DFT results

When the Bi_Sb^0 defect in a sheet of Bi4Sb2Te9 (supercell of 30 atoms) is calculated with DFT-LDA, the ionization energy is 5.45 eV. We ran revPBE on the (11-20) surface of GaAlPSb in P3m1 (8.3 Å film) and found that its ionization energy is 5.00 eV. When the CuBaO2(001) surface in Cmcm (8.0-Å-thick slab) is calculated with DFT (r2SCAN), the ionization energy is 3.67 eV. When the (001) surface of α-cristobalite SiO2 in P41212 (6.9 Å film) is calculated with DFT-LDA, the ionization energy is 8.20 eV. As measured, SiO2 (amorphous) has an ionisation energy of 9.4 eV. When the (110) surface of zircon-type ScPO4 in I41/amd (7.0 Å film) is calculated with DFT (PBEsol), the ionization energy is 7.80 eV. We ran DFT (PBE) on the AlYScN3(11-20) surface in P3m1 (9.5-Å-thick slab) and found that its ionization energy is 3.10 eV. We ran PBEsol+D3 on a sheet of InOCl in Pmmn (2 layers) and found that its ionization energy is 7.68 eV. We ran PBE+D3 on the In2Si2O7(110) surface in C2/m (15.7-Å-thick slab) and found that its ionization energy is 7.10 eV. When a sheet of In5GaTe5Se is calculated with AM05 (remark: doubtful), the ionization energy is 5.34 eV. We ran DFT-LDA on a two-dimensional structure of ordered Sn0.5Ge0.5Sb2Te4 in C2/m (2 layers thick) and found that its ionization energy is 4.86 eV. When the ordered Sn0.5Ge0.5Te(010) surface in Cm (8.6-Å-thick slab) is calculated with DFT (PBEsol), the ionization energy is 4.53 eV. When the (010) surface of In2AlPSb2 in Imm2 (4.4 Å film) is calculated with DFT (PBEsol), the ionization energy is 4.59 eV. When the ordered Hf0.5Zr0.5O2(001) surface in P2_1 (10.5-Å-thick slab) is calculated with LAK, the ionization energy is 4.04 eV. When a two-dimensional structure of WAu2S4 in P-42m (3 layers thick) is calculated with DFT (PBE), the ionization energy is 4.97 eV. When a two-dimensional structure of In6TeS5 is calculated with DFT (PBEsol) (remark: doubtful), the ionization energy is 6.31 eV. When a two-dimensional structure of Pt4O4SeS3 in P3m1 (1L) is calculated with rVV10 (remark: doubtful), the ionization energy is 5.50 eV. We ran DFT-LDA on the AlIn2PAs2(010) surface in Cm (6.2-Å-thick slab) and found that its ionization energy is 5.38 eV. We ran PBE+D3 on the ordered Ga0.2Al0.8As(100) surface in I-4 (9.0-Å-thick slab) and found that its ionization energy is 4.89 eV. When the (110) surface of AlN in F-43m (7.8 Å film) is calculated with HSE06@PBE, the ionization energy is 6.40 eV. Experiment gives AlN (P63mc) an ionisation energy of 9.5 eV (air-exposed epitaxial film, unchanged after sputter and anneal, synchrotron ARUPS). We ran HSE06@PBE on the AlGa2P3(100) surface in I-4m2 (5.8-Å-thick slab) and found that its ionization energy is 5.96 eV. We ran PBE+D3(BJ) on a two-dimensional structure of ordered GaTe0.5Se0.5 in R3m (4 layers thick) (remark: doubtful) and found that its ionization energy is 4.27 eV. We ran HSE06@PBE on the Ge5Si(11-20) surface in P3m1 (hydrogen-terminated film, 4.0 Å thick) and found that its ionization energy is 5.37 eV. When a (110) slab of InAs (thickness ≈ 9 Å) is calculated with DFT (PBEsol), the ionization energy is 4.92 eV. We ran hybrid DFT (HSE06) on a (11-20) slab of InBP2 (~7 Å thick, indexed on the ordered crystal's axes, outermost P replaced by Sb) and found that its ionization energy is 4.98 eV. We ran HSE06@PBE on the (100) surface of In2AlAs3 in I-4m2 (6.3 Å film) and found that its ionization energy is 5.36 eV. We ran DFT (PBE) on the HfGeO4(010) surface in Cmmm (13.4-Å-thick slab) and found that its ionization energy is 7.32 eV. We ran DFT-LDA on the HgCd2Be2Te5(11-20) surface in R3m (8.6-Å-thick slab) and found that its ionization energy is 5.38 eV. We ran DFT (PBE) on the PtZrGe(110) surface in F-43m (4.3-Å-thick slab) and found that its ionization energy is 4.00 eV. When the vacancy-ordered double perovskite Cs2TeCl6(111) surface (18.1-Å-thick slab) is calculated with optB88-vdW, the ionization energy is 6.29 eV. When the ordered CdS0.5Se0.5(11-20) surface in P3m1 (8.4-Å-thick slab) is calculated with DFT (r2SCAN), the ionization energy is 6.25 eV. When a two-dimensional structure of ordered GeS0.5Se0.5 in P2_1/m (2 layers thick) is calculated with optB86b-vdW, the ionization energy is 4.93 eV. In the lab, GeS0.5Se0.5 (alloy, Pnma) shows an ionisation energy of 5.6 eV (XPS). When the (100) surface of GeSiO4 in Pmn21 (8.3 Å film) is calculated with DFT-LDA, the ionization energy is 7.17 eV.